At the r2SCAN+rVV10 shifted to the HSE06 gap level, C₈H₄FNO₂ (space group No. 14) shows a long-wavelength refractive index of 1.86, a high-frequency relative permittivity of 3.45, an index of refraction at 589 nm of 1.97, a zero-frequency electronic birefringence Δn(0) of 0.572, a Δn at 589 nm of 0.685 and an Abbe number of 6.7.

According to r2SCAN shifted to the HSE06 gap, Ta2Co2GaSb (space group I-42d) has a long-wavelength refractive index of 4.30, a high-frequency relative permittivity of 18.5, an index of refraction at 589 nm of 5.73, a zero-frequency electronic birefringence Δn(0) of 0.005, a Δn at 589 nm of 0.027 and a photon energy hν at the 1 per micron onset of direct absorption of 1.79 eV.

At the r2SCAN+U shifted to the HSE06 gap level, Li₃Mo(PO₄)₂ (space group No. 12) shows a long-wavelength refractive index of 1.80, a high-frequency relative permittivity of 3.23, an index of refraction at 589 nm of 1.83, a zero-frequency electronic birefringence Δn(0) of 0.034, a Δn at 589 nm of 0.038 and an Abbe number of 41.

At the r2SCAN shifted to the HSE06 gap level, 33R-carborundum shows a long-wavelength refractive index of 2.50, a high-frequency relative permittivity of 6.24, an index of refraction at 589 nm of 2.57, a zero-frequency electronic birefringence Δn(0) of 0.035, a Δn at 589 nm of 0.043 and an Abbe number of 31. Measurements on SiC (phase not stated) find an electronic permittivity of 6.65 (298 K) and a size of the birefringence of 0.043 (visible). Measurements on SiC (α, wurtzite, P63mc) find a refractive index of 2.65 (300 K).

At the r2SCAN shifted to the HSE06 gap level, CeAgO(AsO₄) (space group No. 15) shows a long-wavelength refractive index of 1.92, a high-frequency relative permittivity of 3.67, an index of refraction at 589 nm of 1.98, a zero-frequency electronic birefringence Δn(0) of 0.155, a Δn at 589 nm of 0.178 and an Abbe number of 18.

According to r2SCAN+U shifted to the HSE06 gap, Sn₂VF₆ (space group No. 15) has a long-wavelength refractive index of 1.81, a high-frequency relative permittivity of 3.28, an index of refraction at 589 nm of 1.88, a zero-frequency electronic birefringence Δn(0) of 0.026, a Δn at 589 nm of 0.053 and a photon energy hν at the 1 per micron onset of direct absorption of 2.71 eV.

According to r2SCAN shifted to the HSE06 gap, CsCdGaF₆ (space group No. 74) has a long-wavelength refractive index of 1.48, a high-frequency relative permittivity of 2.18, an index of refraction at 589 nm of 1.48, a zero-frequency electronic birefringence Δn(0) of 0.002, a Δn at 589 nm of 0.002 and an Abbe number of 83.

At the r2SCAN+U shifted to the HSE06 gap level, BaNiO₂ (space group No. 63) shows a long-wavelength refractive index of 2.10, a high-frequency relative permittivity of 4.43, an index of refraction at 589 nm of 2.20, a zero-frequency electronic birefringence Δn(0) of 0.184, a Δn at 589 nm of 0.256 and a photon energy hν at the 1 per micron onset of direct absorption of 2.89 eV.

According to r2SCAN+rVV10 shifted to the HSE06 gap, C₁₀H₈FeN₄O₂ (space group No. 2) has a long-wavelength refractive index of 2.06, a high-frequency relative permittivity of 4.23, an index of refraction at 589 nm of 2.21, a zero-frequency electronic birefringence Δn(0) of 0.227, a Δn at 589 nm of 0.316 and a photon energy hν at the 1 per micron onset of direct absorption of 2.63 eV.

According to r2SCAN shifted to the HSE06 gap, Na₂LiAlF₆ (space group No. 14) has a long-wavelength refractive index of 1.36, a high-frequency relative permittivity of 1.85, an index of refraction at 589 nm of 1.37, a zero-frequency electronic birefringence Δn(0) of 0.001, a Δn at 589 nm of 0.001 and an Abbe number of 140.

According to r2SCAN shifted to the HSE06 gap, Sr2Ru3O10 (space group P-1) has a long-wavelength refractive index of 3.22, a high-frequency relative permittivity of 10.4, an index of refraction at 589 nm of 3.42, a zero-frequency electronic birefringence Δn(0) of 0.342, a Δn at 589 nm of 0.330 and a photon energy hν at the 1 per micron onset of direct absorption of 1.23 eV.

According to r2SCAN+rVV10 shifted to the HSE06 gap, Na3Sm2TbTe6 (space group C2/m) has a long-wavelength refractive index of 2.64, a high-frequency relative permittivity of 6.96, an index of refraction at 589 nm of 3.01, a zero-frequency electronic birefringence Δn(0) of 0.177, a Δn at 589 nm of 0.330 and a photon energy hν at the 1 per micron onset of direct absorption of 2.77 eV.

According to r2SCAN+rVV10 shifted to the HSE06 gap, KTlRuO4 (space group P-1) has a long-wavelength refractive index of 2.31, a high-frequency relative permittivity of 5.34, an index of refraction at 589 nm of 2.61, a zero-frequency electronic birefringence Δn(0) of 0.185, a Δn at 589 nm of 0.370 and a photon energy hν at the 1 per micron onset of direct absorption of 2.30 eV.

According to r2SCAN shifted to the HSE06 gap, AgRuO₄F (space group No. 12) has a long-wavelength refractive index of 3.48, a high-frequency relative permittivity of 12.1, an index of refraction at 589 nm of 2.90, a zero-frequency electronic birefringence Δn(0) of 1.512, a Δn at 589 nm of 1.245 and a photon energy hν at the 1 per micron onset of direct absorption of 0.59 eV.

According to r2SCAN+U shifted to the HSE06 gap, Ag₂CrF₇ (space group No. 15) has a long-wavelength refractive index of 3.33, a high-frequency relative permittivity of 11.1, an index of refraction at 589 nm of 1.70, a zero-frequency electronic birefringence Δn(0) of 2.863, a Δn at 589 nm of 1.214 and a photon energy hν at the 1 per micron onset of direct absorption of 0.66 eV.

At the r2SCAN shifted to the HSE06 gap level, Ba₃In₂TeO₉ (space group No. 71) shows a long-wavelength refractive index of 2.01, a high-frequency relative permittivity of 4.04, an index of refraction at 589 nm of 2.08, a zero-frequency electronic birefringence Δn(0) of 0.012, a Δn at 589 nm of 0.004 and a photon energy hν at the 1 per micron onset of direct absorption of 2.79 eV.

At the r2SCAN+rVV10 shifted to the HSE06 gap level, KSmGeSe4 (space group P21) shows a long-wavelength refractive index of 2.40, a high-frequency relative permittivity of 5.77, an index of refraction at 589 nm of 2.58, a zero-frequency electronic birefringence Δn(0) of 0.132, a Δn at 589 nm of 0.186 and a photon energy hν at the 1 per micron onset of direct absorption of 2.74 eV.

According to r2SCAN shifted to the HSE06 gap, Cu(PF₆)F (space group No. 74) has a long-wavelength refractive index of 1.38, a high-frequency relative permittivity of 1.90, an index of refraction at 589 nm of 1.39, a zero-frequency electronic birefringence Δn(0) of 0.056, a Δn at 589 nm of 0.061 and an Abbe number of 83.

At the r2SCAN shifted to the HSE06 gap level, diamond (carbon) shows a long-wavelength refractive index of 2.30, a high-frequency relative permittivity of 5.30, an index of refraction at 589 nm of 2.33, an Abbe number of 69, a photon energy hν at the 1 per micron onset of direct absorption of 7.00 eV and a calculated blueshift of the absorption onset from the bandgap of 1.69 eV. Experimentally, it has a refractive index of 2.42 (diamond, average index) and an electronic permittivity of 5.7.

At the r2SCAN+rVV10 shifted to the HSE06 gap level, Fr₂LiGdBr₆ (space group No. 225) shows a long-wavelength refractive index of 1.78, a high-frequency relative permittivity of 3.16, an index of refraction at 589 nm of 1.80, an Abbe number of 41, a photon energy hν at the 1 per micron onset of direct absorption of 5.18 eV and a calculated blueshift of the absorption onset from the bandgap of 0.07 eV.

According to r2SCAN shifted to the HSE06 gap, Na3Sr2RuO6 (space group C2/m) has a long-wavelength refractive index of 1.99, a high-frequency relative permittivity of 3.94, an index of refraction at 589 nm of 2.08, a zero-frequency electronic birefringence Δn(0) of 0.054, a Δn at 589 nm of 0.060 and an Abbe number of 12.

According to r2SCAN shifted to the HSE06 gap, LiBiCu2F8 (space group I422) has a long-wavelength refractive index of 1.61, a high-frequency relative permittivity of 2.59, an index of refraction at 589 nm of 1.62, a zero-frequency electronic birefringence Δn(0) of 0.030, a Δn at 589 nm of 0.035 and an Abbe number of 53.

At the r2SCAN+rVV10 shifted to the HSE06 gap level, C₅H₈O₅ (space group No. 5) shows a long-wavelength refractive index of 1.55, a high-frequency relative permittivity of 2.41, an index of refraction at 589 nm of 1.57, a zero-frequency electronic birefringence Δn(0) of 0.051, a Δn at 589 nm of 0.052 and an Abbe number of 67.

According to r2SCAN+rVV10 shifted to the HSE06 gap, C₇H₇BF₃KO (space group No. 29) has a long-wavelength refractive index of 1.61, a high-frequency relative permittivity of 2.58, an index of refraction at 589 nm of 1.64, a zero-frequency electronic birefringence Δn(0) of 0.105, a Δn at 589 nm of 0.118 and an Abbe number of 28.